DFT results

With DFT-PBEsol, we obtain for a 2D form of AsCdO3 an electron affinity of 6.17 eV.

Calculations on Al4SnGeSi2O14 (Cm) with DFT-PBE yield a formation energy of -2.48 eV per atom.

In experiments on CuS2 (Pa-3), a = 5.79 Å (pyrite, synthesized under high pressure). Calculations on CuS2 (Pa-3) with DFT (LDA) yield a lattice constant a of 5.657 Å.

Calculations on the (110) facet of CsCl-type AlRu (8.4 Å film) with DFT (LDA) yield a surface energy of 2.58 J/m².

With PBE+D3(BJ), we obtain for a 2D form of AlInS3 (Cm) (3 layers) a cleavage energy of 0.32 J/m².

Calculations on BeGa2O4 (P21/m) with DFT-PBEsol (remark: doubtful: it includes the strain energy of another functional's geometry) yield a formation energy of -2.16 eV per atom.

Calculations on Al4Ti (R-3m) with DFT-r2SCAN yield a density of states within about 0.2 eV of the Fermi level of 0.506 states/eV per atom.

With MACE-MPA-0 (machine-learned potential), we obtain for HfNi2GaAs (I4mm) a formation energy of -0.48 eV per atom.

Calculations on the neutral point defect Ta_Si (10-fold site) in Si3Ta5 (Fmmm) (32-atom cell, Si-rich) with DFT (LDA) yield a formation energy of 4.55 eV.

With DFT-r2SCAN, we obtain for the (10-10) facet of GaIn5N6 (P31m) (10.4 Å film) an electron affinity of 4.71 eV.

With MACE-MPA-0 (machine-learned potential), we obtain for B3N2P (Cm) (remark: doubtful) a shear modulus (Hill average) of 41.73 GPa, a Young's modulus (Hill average) of 108.5 GPa, a Poisson's ratio (Hill average) of 0.300, a longitudinal speed of sound in a polycrystal of 7.705 km/s, a transverse speed of sound in a polycrystal of 4.122 km/s and an elastic Debye temperature of 629.9 K.

In the lab, bulk HfO2 (monoclinic, P21/c) shows a smallest direct gap of 5.61 eV (powder, 300 K, diffuse reflectance). With DFT-PBEsol, we obtain for the (010) facet of monoclinic HfO2 (5.2 Å film) a calculated smallest direct gap of 2.011 eV.

Calculations on the (001) facet of Au (Im-3m) (14.9 Å film) with DFT-PBE yield a density of states within about 0.2 eV of the Fermi level of 0.292 states/eV per atom.

Experiment gives bulk GaInO3 (β-Ga2O3 type, C2/m) a band gap of 3.3 eV (approximate). Calculations on the (0001) facet of GaInO3 (R-3) (14.1 Å film) with HSE06@PBE yield a calculated smallest direct gap of 3.302 eV.

Calculations on Pb2SnSr (P4/mmm) with DFT-PBEsol (remark: doubtful: it includes the strain energy of another functional's geometry) yield an energy of mixing from SrPb3 and SrSn3 in the Pm-3m structure of 5.238 meV/atom.

Calculations on the point defect Bi_Te in Mo3S6TaTe2 (P-6m2) (1 in 6) with PBE+D3(BJ) yield a lattice constant a of 3.251 Å, a lattice constant c of 25.11 Å, a mean distance from the doped site to its 3 nearest neighbours of 2.913 Å and a change in volume per atom of 0.065 %.

Calculations on a (001) thin film of NiSi (about 9 Å thick, with Ir for the outermost Ni) with DFT (LDA) yield a calculated band gap of 0.00 eV.

Calculations on GaIn2O6Sc (R3) with DFT-PBEsol yield a bulk modulus of 180 GPa.

With DFT-PBE, we obtain for the neutral point defect V_Ge in ordered CoGe0.25Si0.75 (R3) (32-atom cell, from the pure elements) a formation energy of 1.70 eV.

With DFT-PBE, we obtain for the point defect Cu_Ni in NiPdPt2Si4 (Pm) (1 in 4) a density of states within about 0.4 eV of the Fermi level of 0.295 states/eV per atom.

With DFT (LDA), we obtain for a 2D form of AuS2Sb (P4mm) (1 layer) a density of states within about 0.2 eV of the Fermi level of 0.220 states/eV per atom.

Calculations on the point defect In_Si (next to 1 Mo, 3 Nb, 9 Si and 1 Ti) in MoNb2Si8Ti (C222) (1 in 16) with DFT-PBEsol yield a substitution energy of 1.71 eV.

With DFT-PBEsol, we obtain for the point defect P_N (site 2 of 4) in CN4Nb4W (P3m1) (1 in 16) a lattice constant a of 2.956 Å, a lattice constant c of 14.38 Å, a mean distance from the doped site to its 6 nearest neighbours of 2.332 Å and a change in volume per atom of 2.376 %.

With AM05, we obtain for the point defect In_Zn in ordered Zn2Sn0.5Si0.5O4 (I-4) (1 in 8) (remark: doubtful: it includes the strain energy of another functional's geometry) a substitution energy of 0.83 eV.